DFT results

* DyTiSbO6 [P312]: DFT-r2SCAN formation energy -2.85 eV atom⁻¹
* mullite-type BiMn₂O₅: DFT-r2SCAN flatness of the Wulff polyhedron 1.09, sphericity (Wulff construction) 0.892
* Al4 Cu8 In4 O1 Te15 [P1]: HSEsol ρ 5.71 g/cm^3, energy relative to competing phases 100 meV atom⁻¹
* Al3 La2 Si1(010) [Pmm2]: RPBE (remark: on the La side of (010), with the saddle 1.22 eV below the gas) activation barrier E_a for dissociating gaseous CO on the surface, calculated with the RPBE functional 0.00 eV
* Co3 Fe2 Si1 [Cmmm]: DFT-r2SCAN formation energy -0.31 eV atom⁻¹
* SrFe2(P2O7)2 [P-1]: DFT-HSE06 volume 12.4 A^3/atom; vs measured: volume 12.15 Å³/atom (298 K, diffraction)
* F2 O1 Se1 [Pca2₁]: r²SCAN+rVV10 ρ 3.59 g/cm^3, energy relative to competing phases -40 meV atom⁻¹, energy of cohesion 3.30 eV atom⁻¹
* Cd5OS4 [I-4m2]: DD-r²SCANH with spin-orbit coupling calculated electronic band gap 2.23 eV
* Ge1 P1 Pr2 [P2₁/c]: DFT-HSE06 (remark: 4f levels left out) calculated electronic band gap 0.00 eV
* Ga6 O14 Sr5 [P2₁/c]: DFT-r2SCAN formation energy -2.56 eV atom⁻¹
* Bi1 Ga1 Te2 [R3m]: r²SCAN+rVV10 calculated E_g^dir 0.85 eV, calculated band gap including spin-orbit coupling 0.00 eV
* α-BiB3O6 [C2]: DFT-r2SCAN r2SCAN-calculated ε_inf 3.31; vs measured: electronic permittivity 3.3 (monoclinic, single crystal, along c, 300 K, polarized IR reflectivity)
* Ga3 In1 O6 [Cm]: DFT-r2SCAN (remark: or more) hole effective mass in the heaviest direction 50 m_e
* Cr3 Li3 O8 Ti1 [R3̄m]: r²SCAN+U site magnetic moment (max.) 2.43 μB, magnetization 0.00 T, magnetic energy difference ΔE = E_other − E_FM (lowest-energy other order) -28 meV per magnetic atom
* As1 Bi1 Hg1 [C2/m]: r²SCAN+rVV10 net spin moment 0.00 μB/atom
* Al1 Ca2 F1 O9 Si2 Ti1 [P1]: DFT-r2SCAN net spin moment 0.00 μB/atom